{"compound": "BaPbMnS4", "space_group": "Fdd2", "method": "r2SCANh", "E_g (r2SCANh) [eV]": 1.81, "offset of the lowest direct bandgap above the fundamental bandgap with the r2SCANh hybrid functional [eV]": 0.00}
{"compound": "KYTe2", "space_group": "R-3m", "method": "HSE", "calculated minimum direct energy gap [eV]": 3.02}
{"compound": "KBNH5", "space_group": "P21/c", "method": "HSE06+D3", "calculated band gap [eV]": 5.43}
{"compound": "Mn2RhPb", "space_group": "I-4m2", "system": "(112) slab", "method": "r²SCAN", "surface energy σ [J/m2]": 0.84}
{"compound": "MnNbOF5·4H2O", "space_group": "P21", "system": "(021) slab", "method": "r2SCAN+rVV10", "remark": "perhaps lowered by a distortion", "surface energy σ [J/m2]": 0.55}
{"compound": "Nb3O", "space_group": "R-3c", "system": "(11-23) slab", "method": "r²SCAN", "surface energy σ [J/m2]": 1.79}
{"compound": "YFe2Ge2", "space_group": "I4/mmm", "method": "r²SCAN", "bulk modulus [GPa]": 113}
{"compound": "D019 Fe3Ge", "space_group": "P63/mmc", "method": "r²SCAN", "shear modulus [GPa]": 55.7, "Young's modulus [GPa]": 147}
{"compound": "K2Se3", "space_group": "Cmc21", "method": "diffusion Monte Carlo on cohesion (with LDA's fixed nodes)", "cohesive energy E_coh from diffusion quantum Monte Carlo [eV per atom]": 2.82}
{"compound": "Cd2ZnSe3", "space_group": "Imm2", "method": "HSE06, with r2SCAN's spin-orbit correction", "calculated energy gap of the cell's light-absorbing material [eV]": 1.57, "experimental value": "Cd2ZnSe3 (alloy, P63mc): band gap 1.99 eV (295 K, photoluminescence)"}
{"compound": "Zr3Co", "space_group": "Cmcm", "method": "PBEsol+DMFT at 600 K with a fixed double counting", "magnetic-ion PDOS normalized to the total DOS at the poorer DMFT gap edge (0 when the gap is absent or determined by a wide band) [%]": 0.00}
{"compound": "Ba2CaSi4B2O14", "space_group": "I-42m", "system": "(101) surface", "method": "r²SCAN", "ionisation energy [eV]": 4.77}
{"compound": "B4 MgSe", "method": "DD-r2SCANH with spin-orbit coupling", "calculated band gap [eV]": 4.50, "experimental value": "MgSe (zinc blende, F-43m): band gap 4.05 eV (300 K)"}
{"compound": "Sc3Au5", "space_group": "P4/mmm", "method": "r²SCAN", "ΔE_f [eV per atom]": -0.86}
{"compound": "MgHgTe2", "space_group": "R3m", "system": "(11-20) surface", "method": "r²SCAN", "surface energy σ [J/m2]": 0.26}
{"compound": "cubic PbZrO3", "space_group": "Pm-3m", "method": "AFQMC on the volume (with the RPA's size correction and r2SCAN's curve)", "bulk modulus K calculated with AFQMC [GPa]": 172.9, "AFQMC atomic volume [Å³ per atom]": 14.20, "experimental value": "PbZrO3 (orthorhombic (I), Pbam): bulk modulus 154 GPa (Birch-Murnaghan fit with K' fixed at 4, high-pressure X-ray diffraction); PbZrO3 (Pbam): volume 14.25 Å³/atom (300 K, diffraction)"}
{"compound": "La6CoIn2", "space_group": "P-62m", "method": "r²SCAN", "ΔE_f [eV per atom]": -0.30}
{"compound": "Na2Bi4O7", "space_group": "C2/c", "method": "r²SCAN", "calculated band gap [eV]": 3.11}
{"compound": "BiMn2O2(AsO4)", "space_group": "Pnma", "method": "r2SCAN+U", "shear modulus [GPa]": 34, "Young's modulus [GPa]": 90}
{"compound": "BaV4O9", "space_group": "P4/n", "system": "double counting: following, bands: pbesol, kelvin: 600", "method": "PBEsol+DMFT at 600 K, paramagnetic", "calculated energy gap of the paramagnetic state from dynamical mean-field theory [eV]": 1.29, "DMFT long-time local moment along one axis in the paramagnetic state, maximum over sites [Bohr magnetons]": 1.02, "largest single-axis instantaneous local moment from dynamical mean-field theory [Bohr magnetons]": 1.61}
{"compound": "PtSiSb", "space_group": "Pbca", "method": "r2SCAN+rVV10", "cell volume per atom [Å³ per atom]": 19.3, "experimental value": "volume 18.99 Å³/atom (diffraction)"}
{"compound": "Na2PtS2", "space_group": "Cmc21", "system": "(001) surface", "method": "r2SCAN+rVV10", "surface energy σ [J/m2]": 0.39}
{"compound": "Mg2NCl", "space_group": "R-3m", "system": "compare: mixture", "method": "PBEsol against the same mixture relaxed again", "formation energy with respect to competing phases (PBEsol) [meV per atom]": -8}
{"compound": "AuGa", "space_group": "Pnma", "system": "(100) slab", "method": "GGA-PBEsol", "electron work function [eV]": 4.52}